DFT results

compound  space group  system  method  result  measured
YCuGa4  Cmcm  -  r2SCAN  calculated band gap 0.00 eV  -
CuV2S4  Fd-3m  -  r²SCAN+rVV10  volume 16.9 Å³ per atom  -
Sn2MoO7  P21/c  -  r²SCAN+rVV10  volume 12.0 Å³ per atom  -
trigonal Fe<sub>3</sub>Sc<sub>2</sub>GaO<sub>9</sub>  P-3c1  -  r²SCAN+U  density 4.80 g/cm³; energy above competing phases 65 meV/atom  -
monoclinic Tl<sub>2</sub>Ba<sub>2</sub>GeSe<sub>5</sub>  P2<sub>1</sub>  -  r2SCAN  density 5.45 g/cm³; energy above competing phases 64 meV/atom; cohesive energy 3.66 eV/atom  -
orthorhombic CuAl  Pnma  -  r2SCAN  volume 13.3 Å³ per atom  CuAl (C2/m): volume = 14.03 Å³/atom (diffraction)
monoclinic Ba<sub>2</sub>LuO<sub>5</sub>  P2  -  r2SCAN  volume 17.2 Å³ per atom  -
Sc2BiTe  Pbcm  (211) surface  r2SCAN  surface energy 0.82 J/m²  -
SrZr(BO3)2  P-31c  -  r2SCAN  density 4.00 g/cm³; energy above competing phases -4 meV/atom; cohesive energy 6.83 eV/atom  -
hexagonal LaCo<sub>4</sub>B  P6/mmm  compare: mixture  RPBE against the same mixture  energy in RPBE above the mixture of its competing phases 40 meV per atom  -
tetragonal Hf<sub>3</sub>Se<sub>2</sub>S  P4/mmm  -  r2SCAN  largest atomic moment 0.15 μB; magnetisation 0.09 T; size of the spin polarisation at Fermi level 33 %; lead of parallel spins over the best other order 8 meV per magnetic atom  -
cubic ZrFeBi  F-43m  -  r2SCAN  density 9.41 g/cm³; energy above competing phases 205 meV/atom; cohesive energy 4.33 eV/atom; states at Fermi level 0.44 per eV per atom  -